Task: estimate the DFT-LDA result for NaBiS₂ (P4/mmm).
Answer: calculated band-gap energy 0.22 eV
Measurements on NaBiS2 (alloy, Fm-3m) find a band gap of 1.4 eV (nanostructure, optical absorption).